Calculated properties

A (110)-oriented film of KNaH2 (≈10-Å-thick layer, film plane {100} in the underlying cubic frame, outermost K exchanged for Rb) was studied in HSE06@PBE, where its conduction band minimum below the vacuum level equals 0.60 eV.
A sheet of orthorhombic GeS [Pnma] (3 layers) was studied in DFT-LDA, where its conduction band minimum below the vacuum level equals 3.72 eV. When GeS (Pnma) is measured, the electron affinity is 4.11 eV (photoemission ionisation energy minus band gap).
The (11-20) face of CuPt-ordered GaAlAs2 (thickness t = 6.0 Å) was studied in revPBE+D3(BJ), where its conduction band minimum below the vacuum level equals 4.83 eV.
Within r2SCAN meta-GGA, the (010) face of monoclinic InGaAlBSb4 [Cm] (thickness t = 8.5 Å) is found to have a conduction band minimum below the vacuum level of 4.03 eV.
A free-standing 2D crystal of GaBiSb6Se4Te8 was studied in DFT (PBEsol) (remark: doubtful), where its conduction band minimum below the vacuum level equals 4.67 eV.
A free-standing 2D crystal of monoclinic InGaSe2 [Cm] (3-layer slab) was studied in DFT-LDA, where its conduction band minimum below the vacuum level equals 4.64 eV.
The (010) face of monoclinic InScAl2O6 [P21/c] (thickness t = 7.7 Å) was studied in DFT-LDA, where its conduction band minimum below the vacuum level equals 4.28 eV.
Within PBE+D3(BJ), the (0001) face of ilmenite-type magnesium metastannate [R-3] (thickness t = 18.8 Å) is found to have a conduction band minimum below the vacuum level of 3.24 eV.
The (110) face of zinc blende SiGe (slab thickness 7.8 Å, H-passivated) was studied in r2SCAN+rVV10, where its conduction band minimum below the vacuum level equals 3.27 eV.
Within HSE06 hybrid DFT, a (11-20)-oriented film of magnesium selenide (MgSe) (~8 Å thick) is found to have a conduction band minimum below the vacuum level of 3.08 eV.
Within DFT (PBE), the (0001) face of hexagonal lanthanum oxide [P-3m1] (thickness t = 12.1 Å) is found to have a conduction band minimum below the vacuum level of 1.52 eV. When La2O3 (P-3m1) is measured, the electron affinity is 1.9 eV.
The (110) face of cubic aluminum nitride [F-43m] (thickness t = 13.9 Å) was studied in HSE06 hybrid DFT, where its conduction band minimum below the vacuum level equals 2.38 eV. As measured, AlN (phase not stated) has an electron affinity of 1.9 eV (clean surface, approximate).
Within DFT (PBEsol), the (11-20) surface of wurtzite InN [P63mc] (5.3 Å film) is found to have a conduction band minimum below the vacuum level of 4.89 eV. Experiment gives InN (P63mc) an electron affinity of 5.8 eV.
The (10-10) face of hexagonal-diamond germanium (slab thickness 10.4 Å, H-passivated) was studied in DFT-LDA, where its conduction band minimum below the vacuum level equals 3.11 eV.
Within r2SCAN+D3(BJ), a free-standing 2D crystal of CdI2-type hafnium diselenide (2-layer slab) is found to have a conduction band minimum below the vacuum level of 4.97 eV.
The (010) face of monoclinic Na2AgIn3S6 [C2/m] (thickness t = 11.3 Å) was studied in DFT (PBEsol), where its conduction band minimum below the vacuum level equals 3.50 eV.
Within DFT (PBE), the (11-20) surface of AuYS2 [P3m1] (4.4 Å film) is found to have a conduction band minimum below the vacuum level of 3.28 eV.
A (100)-oriented film of titanium dioxide (TiO2) (~12 Å thick, outermost O replaced by Se) was studied in PW91, where its conduction band minimum below the vacuum level equals 5.41 eV.
Within PW91, the (010) face of monoclinic Mg2ZnSi3N6 [Cm] (thickness t = 13.8 Å) is found to have a conduction band minimum below the vacuum level of 3.38 eV.
Within HSE06@PBE, the (11-20) face of trigonal ZnCd2Se2Te [P3m1] (thickness t = 6.6 Å) is found to have a conduction band minimum below the vacuum level of 3.76 eV.
The (110) surface of HfMoN2O2 [C2/m] (3.7 Å film) was studied in DFT (PBEsol), where its conduction band minimum below the vacuum level equals 4.31 eV.
Within optB88-vdW, a free-standing 2D crystal of β-gallium(II) sulfide (1-layer) is found to have a conduction band minimum below the vacuum level of 3.73 eV.
The (100) face of α-PbO2-type germanium dioxide (thickness t = 4.4 Å) was studied in HSE06@PBE, where its conduction band minimum below the vacuum level equals 5.62 eV.
Within PBE+D3(BJ), a free-standing 2D crystal of monoclinic W3MoS6Se2 [Cm] (1-layer) (remark: doubtful) is found to have a conduction band minimum below the vacuum level of 3.62 eV.
A free-standing 2D crystal of rhombohedral BiSbSe2Te [R-3m] (2-layer slab) was studied in PBEsol+D3, where its conduction band minimum below the vacuum level equals 4.85 eV.
Within HSE06 hybrid DFT, a free-standing 2D crystal of rhombohedral In2SeS [R3m] (2-layer slab) is found to have a conduction band minimum below the vacuum level of 4.15 eV.
The (100) face of orthorhombic MgZnO2 [Pmn21] (thickness t = 6.6 Å) was studied in PBE+D3(BJ), where its conduction band minimum below the vacuum level equals 3.34 eV.
Within DFT-LDA, a free-standing 2D crystal of tetragonal CdPbO2 [P4mm] (1-layer) (remark: doubtful) is found to have a conduction band minimum below the vacuum level of 2.28 eV.
The (10-10) face of trigonal Mg2SnZn3S3Se3 [P31m] (thickness t = 12.1 Å) was studied in HSE06@PBE, where its conduction band minimum below the vacuum level equals 3.25 eV.
Within PBE+D3(BJ), a free-standing 2D crystal of monoclinic WMoS4 [Cm] (2-layer slab) (remark: doubtful) is found to have a conduction band minimum below the vacuum level of 4.18 eV.
Within DFT-LDA, the (010) face of monoclinic Si2GeN4 [P21/m] (thickness t = 4.4 Å) is found to have a conduction band minimum below the vacuum level of 5.47 eV.
The (100) surface of IrSbTe [Pca21] (12.8 Å film) was studied in revPBE, where its conduction band minimum below the vacuum level equals 4.56 eV.